{"compound": "KO", "space_group": "P-62m", "method": "PBE", "lattice parameter a [angstrom]": 7.130, "lattice parameter c [angstrom]": 5.140}
{"compound": "CoAg3Al6", "space_group": "P3m1, No. 156", "method": "PBE", "lattice parameter a [angstrom]": 4.304, "lattice parameter c [angstrom]": 10.48}
{"compound": "TaNbN2", "space_group": "Cm, No. 8", "system": "hafnium-on-tantalum substitution (HfTa) (site 2 of 2), substituted fraction x = 1/8", "method": "PBEsol", "lattice parameter a [angstrom]": 10.65, "b lattice parameter [angstrom]": 2.889, "lattice parameter c [angstrom]": 5.778, "mean dopant–neighbour distance over the 6 closest atoms [angstrom]": 2.243, "ΔV/V (per-atom volumes) [%]": 0.464}
{"compound": "Mg5ZnO6", "space_group": "Cmmm, No. 65", "system": "antimony-on-magnesium substitution (SbMg) (site 2 of 3), substituted fraction x = 1/10", "method": "PBEsol", "lattice parameter a [angstrom]": 4.334, "b lattice parameter [angstrom]": 13.15, "lattice parameter c [angstrom]": 4.303, "mean dopant–neighbour distance over the 6 closest atoms [angstrom]": 2.292, "ΔV/V (per-atom volumes) [%]": 8.695}
{"compound": "Cd2ZnTe3", "space_group": "I-4m2, No. 119", "system": "manganese-on-zinc substitution (MnZn), substituted fraction x = 1/5", "method": "PBEsol", "lattice parameter a [angstrom]": 4.490, "lattice parameter c [angstrom]": 19.16, "mean dopant–neighbour distance over the 4 closest atoms [angstrom]": 2.694, "ΔV/V (per-atom volumes) [%]": 0.355}
{"compound": "Sc2InAlO6", "space_group": "R3, No. 146", "system": "tin-on-indium substitution (SnIn), substituted fraction x = 1/4", "method": "PBE", "lattice parameter a [angstrom]": 5.300, "lattice parameter c [angstrom]": 14.21, "mean dopant–neighbour distance over the 6 closest atoms [angstrom]": 2.289, "ΔV/V (per-atom volumes) [%]": 0.877}
{"compound": "trirutile Ta2VO6", "method": "PBEsol", "remark": "not the ground state", "lattice parameter a [angstrom]": 4.763, "lattice parameter c [angstrom]": 8.992, "observed": "a = 4.758, c = 9.159 Å (trirutile)"}
{"compound": "Na2Re2AsP", "space_group": "P4mm", "system": "under +3% of biaxial strain in the (001) plane", "method": "PBE", "lattice parameter a [angstrom]": 4.085, "lattice parameter c [angstrom]": 7.029}
{"compound": "Hf2ZrSe5Te", "space_group": "P3m1, No. 156", "system": "iodine-on-tellurium substitution (ITe), substituted fraction x = 1/4", "method": "PBE+D3(BJ)", "lattice parameter a [angstrom]": 3.742, "lattice parameter c [angstrom]": 18.51, "mean dopant–neighbour distance over the 3 closest atoms [angstrom]": 2.925, "ΔV/V (per-atom volumes) [%]": 0.120}
{"compound": "ZnHgSeTe", "space_group": "Pmm2, No. 25", "system": "iodine-on-tellurium substitution (ITe), 12.5% I-doped", "method": "PBE", "lattice parameter a [angstrom]": 4.322, "b lattice parameter [angstrom]": 4.438, "lattice parameter c [angstrom]": 6.321, "mean dopant–neighbour distance over the 4 closest atoms [angstrom]": 3.032, "ΔV/V (per-atom volumes) [%]": 1.736}
{"compound": "Ge5Si3", "space_group": "Cm, No. 8", "system": "antimony-on-silicon substitution (SbSi) (site 3 of 3), substituted fraction x = 1/12", "method": "PBEsol", "lattice parameter a [angstrom]": 13.14, "b lattice parameter [angstrom]": 3.981, "lattice parameter c [angstrom]": 6.892, "mean dopant–neighbour distance over the 4 closest atoms [angstrom]": 2.635, "ΔV/V (per-atom volumes) [%]": 1.761}
{"compound": "D023 ZrAl3", "space_group": "I4/mmm", "method": "PBEsol", "lattice parameter a [angstrom]": 3.985, "lattice parameter c [angstrom]": 17.18, "D_calc [g/cm3]": 4.191, "mean distance to the closest neighbouring atom [angstrom]": 2.819, "minimum atomic pair distance r_min [angstrom]": 2.818, "observed": "a = 4.01, c = 17.32 Å (tetragonal), density 4.1 g/cm³ (tetragonal)"}
{"compound": "fluorite-type Al2Cu", "method": "PBEsol", "lattice parameter a [angstrom]": 5.730}
{"compound": "In2Ga2P3As", "space_group": "R3m, No. 160", "system": "selenium-on-phosphorus substitution (SeP) (next to 3 Ga and 1 In), substituted fraction x = 1/12", "method": "r2SCAN", "lattice parameter a [angstrom]": 4.086, "lattice parameter c [angstrom]": 39.88, "mean dopant–neighbour distance over the 4 closest atoms [angstrom]": 2.653, "ΔV/V (per-atom volumes) [%]": 1.962}
{"compound": "Ga2Al2P3As", "space_group": "Pm", "system": "Pb substituting for Ga (next to 2 As and 2 P), under +3.6% of biaxial strain in the (100) plane ({0001} on the underlying hexagonal axes), 25% Pb", "method": "PBEsol", "lattice parameter a [angstrom]": 6.748, "b lattice parameter [angstrom]": 4.038, "lattice parameter c [angstrom]": 6.986, "mean dopant–neighbour distance over the 4 closest atoms [angstrom]": 2.656, "ΔV/V (per-atom volumes) [%]": 1.453}
{"compound": "WMoTe4", "space_group": "P2_1/m, No. 11", "method": "PBE+D3(BJ)", "lattice parameter a [angstrom]": 6.292, "b lattice parameter [angstrom]": 3.477, "lattice parameter c [angstrom]": 13.36, "lattice parameter β (conventional cell) [degrees]": 93.61}
{"compound": "LiGaS2", "space_group": "I-42d", "system": "Cl substituting for S, 1 in 16", "method": "PBE", "lattice parameter a [angstrom]": 5.623, "lattice parameter c [angstrom]": 10.68, "mean dopant–neighbour distance over the 4 closest atoms [angstrom]": 2.524, "ΔV/V (per-atom volumes) [%]": 1.536}
{"compound": "TiHfO4", "space_group": "F-43m, No. 216", "system": "gallium-on-hafnium substitution (GaHf), substituted fraction x = 1/4", "method": "PBEsol", "lattice parameter a [angstrom]": 8.570, "mean dopant–neighbour distance over the 4 closest atoms [angstrom]": 1.831, "ΔV/V (per-atom volumes) [%]": -2.490}
{"compound": "TaMoCN", "space_group": "P-6m2", "method": "PBEsol", "lattice parameter a [angstrom]": 3.614, "lattice parameter c [angstrom]": 4.282, "D_calc [g/cm3]": 10.38, "mean distance to the closest neighbouring atom [angstrom]": 2.087, "minimum atomic pair distance r_min [angstrom]": 2.087}
{"compound": "PtS2", "space_group": "P-3m1, No. 164", "method": "PBE+D3(BJ)", "lattice parameter a [angstrom]": 3.579, "lattice parameter c [angstrom]": 4.670, "D_calc [g/cm3]": 8.309, "mean distance to the closest neighbouring atom [angstrom]": 2.392, "mean interlayer spacing ⟨d⟩ [angstrom]": 4.670, "observed": "a = 3.543, c = 5.039 Å (Cd(OH)2 type, 293 K, X-ray powder diffraction), density 7.85 g/cm³ (hexagonal, 298 K)"}
{"compound": "WC-type MoN", "space_group": "P-6m2, No. 187", "system": "tungsten-on-molybdenum substitution (WMo), 5.56% W-doped", "method": "PBE", "lattice parameter a [angstrom]": 2.875, "lattice parameter c [angstrom]": 2.852, "mean dopant–neighbour distance over the 6 closest atoms [angstrom]": 2.162, "ΔV/V (per-atom volumes) [%]": 0.129}
{"compound": "Hf3S2Se3Te", "space_group": "P3m1, No. 156", "method": "PBE+D3(BJ)", "lattice parameter a [angstrom]": 3.686, "lattice parameter c [angstrom]": 18.32}
{"compound": "BiAlS3", "space_group": "P3m1, No. 156", "method": "PBE+D3(BJ)", "lattice parameter a [angstrom]": 3.834, "lattice parameter c [angstrom]": 9.289, "D_calc [g/cm3]": 4.665, "mean distance to the closest neighbouring atom [angstrom]": 2.431, "mean interlayer spacing ⟨d⟩ [angstrom]": 9.289}
{"compound": "Li4NH", "space_group": "I41/a", "system": "Si substituting for N, 1 in 10", "method": "r2SCAN", "lattice parameter a [angstrom]": 4.911, "lattice parameter c [angstrom]": 10.07, "mean dopant–neighbour distance over the 8 closest atoms [angstrom]": 2.440, "ΔV/V (per-atom volumes) [%]": 5.791}
{"compound": "WMoS4", "system": "two-dimensional crystal", "method": "PBE", "lattice parameter a [angstrom]": 3.186, "b lattice parameter [angstrom]": 5.518, "separation of the outermost nuclei along the surface normal [angstrom]": 3.136}
{"compound": "MoTaS2Se2", "space_group": "P-6m2, No. 187", "system": "iodine-on-sulfur substitution (IS), substituted fraction x = 1/8", "method": "PBE+D3(BJ)", "lattice parameter a [angstrom]": 3.307, "lattice parameter c [angstrom]": 12.64, "mean dopant–neighbour distance over the 3 closest atoms [angstrom]": 2.820, "ΔV/V (per-atom volumes) [%]": 3.795}
{"compound": "GaAlAs2", "space_group": "P3m1, No. 156", "system": "(0001) biaxial strain, ε_∥ = -0.8%", "method": "PBEsol", "lattice parameter a [angstrom]": 3.979, "lattice parameter c [angstrom]": 6.626}
{"compound": "TiAl2", "space_group": "Cmmm, No. 65", "system": "tantalum-on-titanium substitution (TaTi), substituted fraction x = 1/12", "method": "PBEsol", "lattice parameter a [angstrom]": 3.902, "b lattice parameter [angstrom]": 12.09, "lattice parameter c [angstrom]": 3.964, "mean dopant–neighbour distance over the 12 closest atoms [angstrom]": 2.823, "ΔV/V (per-atom volumes) [%]": 0.103}
{"compound": "YNi2B2C", "space_group": "I4/mmm", "method": "PBE", "lattice parameter a [angstrom]": 3.545, "lattice parameter c [angstrom]": 10.40, "D_calc [g/cm3]": 6.094, "mean distance to the closest neighbouring atom [angstrom]": 1.861, "minimum atomic pair distance r_min [angstrom]": 1.494, "observed": "a = 3.527, c = 10.553 Å (100 K)"}
{"compound": "NbVN2", "space_group": "P-6, No. 174", "method": "PBEsol", "lattice parameter a [angstrom]": 4.908, "lattice parameter c [angstrom]": 5.493}
{"compound": "Hf2CN", "space_group": "R-3m, No. 166", "system": "tin-on-hafnium substitution (SnHf), 7.14% Sn-doped", "method": "PBEsol", "lattice parameter a [angstrom]": 3.227, "lattice parameter c [angstrom]": 15.80, "mean dopant–neighbour distance over the 6 closest atoms [angstrom]": 2.303, "ΔV/V (per-atom volumes) [%]": 0.722}
{"compound": "Sb2Se2Te", "space_group": "R3m, No. 160", "system": "(0001) biaxial strain, ε_∥ = -1%", "method": "PBE+D3(BJ)", "lattice parameter a [angstrom]": 4.067, "lattice parameter c [angstrom]": 28.89, "observed": "unstrained Sb2Se2Te (R3m): a = 4.112, c = 29.495 Å (diffraction)"}